{"compound": "InAl3Sb2As2", "space_group": "R3m", "system": "-0.75% biaxial strain in the (0001) plane", "method": "r²SCANh", "theoretical band gap [eV]": 0.59}
{"compound": "orthorhombic Re2U", "system": "(001) biaxial strain, ε = +1%", "method": "MACE-MPA-0 (machine-learned potential)", "volume [Å³ per atom]": 18.3, "experimental value": "unstrained Re2U (Cmcm): volume 18.12 Å³/atom (diffraction)"}
{"compound": "cadmium aluminate", "space_group": "P2_1/m, #11", "method": "DFT-PBEsol", "remark": "doubtful", "hole mass (harmonic mean over directions) [m_e]": 0.915}
{"compound": "GeCl2F3I", "space_group": "Cmce, #64", "method": "r²SCAN+rVV10", "volume [Å³ per atom]": 22.3}
{"compound": "1T-palladium diselenide", "space_group": "P-3m1, #164", "system": "uniaxial strain ∥ [0001]: +1.2%", "method": "DFT-r2SCAN", "lattice constant a [Å]": 3.751, "lattice constant c [Å]": 5.092, "density [g/cm³]": 7.075, "mean distance to the nearest neighbour [Å]": 2.526, "shortest distance from Se to its first shell of neighbours [Å]": 2.526, "longest distance from Se to its first shell of neighbours [Å]": 2.526, "experimental value": "unstrained PdSe2 (distorted pyrite-type orthorhombic, Pbca): density 6.77 g/cm³"}
{"compound": "NiV2Ta3", "space_group": "Cmmm, #65", "method": "DFT-PBEsol", "theoretical band gap [eV]": 0.00}
{"compound": "NiTl2Cl5", "space_group": "I4mm, #107", "method": "DFT-PBEsol", "volume [Å³ per atom]": 26.6}
{"compound": "PdPt7", "space_group": "Fm-3m, #225", "system": "at p = 3 GPa", "method": "revTPSS", "theoretical band gap [eV]": 0.00}
{"compound": "Ni4Pd3Co", "space_group": "P4/mmm, #123", "method": "SevenNet-l3i5 (machine-learned potential)", "elastic constant C44 [GPa]": 93.70, "Poisson's ratio (Hill average)": 0.363, "longitudinal speed of sound in a polycrystal [km/s]": 5.160, "transverse speed of sound in a polycrystal [km/s]": 2.389, "elastic Debye temperature [K]": 343.6}
{"compound": "ZnFeMnW", "space_group": "F-43m, #216", "method": "PBEsol+SOC", "net magnetic moment [μB per atom]": 0.21}
{"compound": "ZnLi2GeS4", "space_group": "Pmn2_1, #31", "method": "PET-OMAD-S (machine-learned potential)", "volume [Å³ per atom]": 19.6, "experimental value": "ZnLi2GeS4 (Pc): volume 19.84 Å³/atom (296 K, diffraction)"}
{"compound": "Mn2AgSbTe4", "space_group": "I-42m, #121", "system": "using the AgCu2SbTe4 cell parameters", "method": "DFT (LDA)", "density of states within about 0.2 eV of the Fermi level [states/eV per atom]": 0.736, "spin polarisation near the Fermi level [%]": -39.32, "largest spin moment on one atom [μB]": 4.145}
{"compound": "Ba2H3Br", "space_group": "P-3m1, #164", "method": "DFT-HSE06", "remark": "doubtful", "hole mass (harmonic mean over directions) [m_e]": 0.407}
{"compound": "MnFe5GeGa", "space_group": "Amm2", "system": "+1.5% uniaxial strain along [010], other dimensions held", "method": "DFT-HSE06", "density of states within about 0.2 eV of the Fermi level [states/eV per atom]": 0.323, "spin polarisation near the Fermi level [%]": -18.00, "largest spin moment on one atom [μB]": 4.018}
{"compound": "1T''-niobium ditelluride", "method": "DFT-r2SCAN", "shortest distance from Nb to its first shell of neighbours [Å]": 2.675, "longest distance from Nb to its first shell of neighbours [Å]": 2.932}
{"compound": "Ga4In2SeS5", "space_group": "Cm, #8", "system": "shear strain of +3.6% between the [010] and [100] directions", "method": "GW (G0W0@r²SCAN)", "theoretical band gap [eV]": 2.26}
{"compound": "MnFeCo2Si2", "space_group": "Pmc21", "method": "PBEsol+DMFT", "largest lasting moment of a d shell in the paramagnet [μB]": 2.705, "largest instantaneous moment of a d shell [μB]": 3.051}
{"compound": "LuLiCl4", "space_group": "I4_1/a, #88", "method": "HSE06+BSE", "remark": "doubtful", "binding energy of the lowest direct exciton [eV]": 1.160, "energy of the lowest bright exciton [eV]": 5.114, "onset of strong absorption (10 per μm) [eV]": 5.062, "reflectance at 589 nm [%]": 9.752, "refractive index at 589 nm": 1.908}
{"compound": "Co7Fe", "space_group": "Cmmm, #65", "method": "DFT-r2SCAN", "density of states within about 0.2 eV of the Fermi level [states/eV per atom]": 0.599, "spin polarisation near the Fermi level [%]": -57.34, "largest spin moment on one atom [μB]": 2.898, "energy relative to the Fm-3m structure [meV/atom]": 2.25}
{"compound": "ordered ScSb0.5As0.5", "space_group": "R-3m, #166", "method": "DFT-HSE06", "density of states within about 0.2 eV of the Fermi level [states/eV per atom]": 0.116}
{"compound": "C30H18", "space_group": "P2_1/c, #14", "system": "at p = 4 GPa", "method": "r²SCAN+rVV10", "mean electron effective mass [electron masses]": 1.53}
{"compound": "K2Cu", "space_group": "P6/mmm", "method": "DFT (LDA)", "density of states within about 0.2 eV of the Fermi level [states/eV per atom]": 0.391, "mean Fermi velocity [10⁵ m/s]": 6.541, "elastic constant C11 [GPa]": 14.21, "elastic constant C12 [GPa]": 19.48, "elastic constant C13 [GPa]": 2.35, "elastic constant C33 [GPa]": 25.22}
{"compound": "Mn6SiC2F6", "space_group": "P-31m, #162", "method": "r²SCAN+rVV10", "volume [Å³ per atom]": 12.0}
{"compound": "ordered Mg0.25Hg0.5Zn0.25Te", "space_group": "Pmm2, #25", "system": "-3% strain along [001], no Poisson relaxation", "method": "DFT-PBEsol", "mean electron effective mass [electron masses]": 0.04}
{"compound": "RhVTe", "space_group": "F-43m, #216", "method": "SOGGA", "bulk modulus [GPa]": 141}
{"compound": "N-Nb2O5", "space_group": "C2/m", "system": "+2% biaxial strain in the (001) plane, other dimensions held", "method": "DFT-r2SCAN", "mean electron effective mass [electron masses]": 0.81, "experimental value": "unstrained Nb2O5 (phase not stated): electron mass 3 m_e (density-of-states)"}
{"compound": "Co3SrB", "space_group": "Imma, #74", "method": "HISS", "remark": "doubtful: it relaxed to a cell whose proportions differ from the given one's by over 8%", "net magnetic moment [μB per atom]": 1.02}
{"compound": "Ga2Ir2ScSr", "space_group": "P-3m1, #164", "method": "SevenNet-l3i5 (machine-learned potential)", "elastic constant C44 [GPa]": 21.57, "Poisson's ratio (Hill average)": 0.355, "longitudinal speed of sound in a polycrystal [km/s]": 3.543, "transverse speed of sound in a polycrystal [km/s]": 1.681, "elastic Debye temperature [K]": 205.2}
{"compound": "Al2InAs3", "space_group": "Imm2, #44", "method": "DFT-r2SCAN", "transverse speed of sound in a polycrystal [km/s]": 2.973, "elastic Debye temperature [K]": 338.6}
{"compound": "ordered Zr0.2Ti0.8O2", "space_group": "P-3m1, #164", "method": "rVV10", "hole mass (harmonic mean over directions) [m_e]": 2.819}
{"compound": "Mn2MgGeO6", "space_group": "R3, #146", "method": "DFT-r2SCAN", "largest spin moment on one atom [μB]": 4.397}
{"compound": "hafnium trisulfide", "space_group": "Cmcm, #63", "system": "(010) biaxial strain, ε = +2%", "method": "rev-vdW-DF2", "volume [Å³ per atom]": 21.2}